Computed values

cubic TlAlO2 [Fd-3m]; PET-MAD-S 1.6 (machine-learned potential); volume 16.0 A^3/atom; vs experimental value: TlAlO2 (R-3m): volume = 14.90 Å³/atom (diffraction)
VPS4, free-standing 2D crystal; DFT-LDA; formation energy -0.60 eV per atom
Hf2MoS6, free-standing 2D crystal; DFT (PBEsol); average DOS within approximately ±0.2 eV of the Fermi level 0.575 states/eV per atom
trigonal EuZn2CSe [P3m1], -2% (0001) biaxial strain; DFT (PBE); volume 17.8 A^3/atom